- ordered Ge0.5Si2Sn0.5C2 in No. 156: GFN1-xTB (tight binding) volume 13 Å³/atom
- Cs2NiO2 in No. 139: DFT-PBE maximum atom-resolved spin moment 1.119 μ_B
- orthorhombic InS in Pnnm, at 2 GPa: DFT-PBEsol calculated minimum direct band gap 1.323 eV; vs experimental value: InS (orthorhombic, Pnnm) at ambient pressure: smallest direct gap 2.58 eV (single crystal, 10 K, optical absorption)
- monoclinic Na2CO3, +3% biaxial (010) strain at constant perpendicular cell length: DFT-PBE electron effective mass m* 0.61 m₀
- HgZnS2 in P3m1, +0.8% biaxial strain in the (0001) plane: PET-OMAD-S+D3(BJ) (machine-learned potential) volume 22 Å³/atom
- rutile TiO2: DFT-r2SCAN (remark: doubtful: it includes the strain energy of another functional's geometry) ΔE (vs. Pnma phase) -63.26 meV atom⁻¹
- GaBNP in No. 156, at 15 gigapascals: PBE0@PBE calculated band gap E_g 2.3 eV
- nickeline (NiAs) in P63/mmc, -0.8% biaxial strain in the (0001) plane: SevenNet-0 (machine-learned potential) total energy per atom referenced to zero strain 1.118 meV atom⁻¹, mean in-plane stress σ_∥ (positive = tensile) -1.548 GPa
- ordered GaTe0.5Se0.25S0.25 in No. 156: DFT (LDA) bulk modulus 32 GPa
- TlLi2CuO2 in No. 107: MACE-MPA-0 (machine-learned potential) bulk modulus 54 GPa
- Ti2NbPt in No. 225: DFT-PBEsol (remark: without LO-TO splitting) maximum zone-center phonon frequency (no LO-TO splitting) 252 cm^-1
- Ga5AlAs6 in No. 156: DFT-HSE06 calculated minimum direct band gap 1.517 eV
- ordered Mg0.5Hg0.5S in No. 115: DFT-PBEsol lattice parameter a 4.113 angstrom, c-axis length 5.653 angstrom, ρ 5.018 g cm⁻³, average nearest-neighbor distance 2.472 angstrom, minimum first-shell coordination distance d_min of Mg 2.447 angstrom, distance from Mg to its farthest first-shell neighbor 2.447 angstrom
- half-Heusler YPtSb, +1% (001) biaxial strain: r2SCAN+SOC volume 24 Å³/atom; vs experimental value: unstrained YPtSb (F-43m): volume 23.05 Å³/atom (diffraction)
- simple cubic Bi in No. 221: DFT-PBEsol volume 33 Å³/atom; vs experimental value: Bi (R-3m): volume 35.38 Å³/atom (diffraction)
- WSSe, nanosheet, in-plane ε_xx = ε_yy = +1.5%: WC lowest zone-center optical phonon frequency (negative if imaginary) 192.6 cm^-1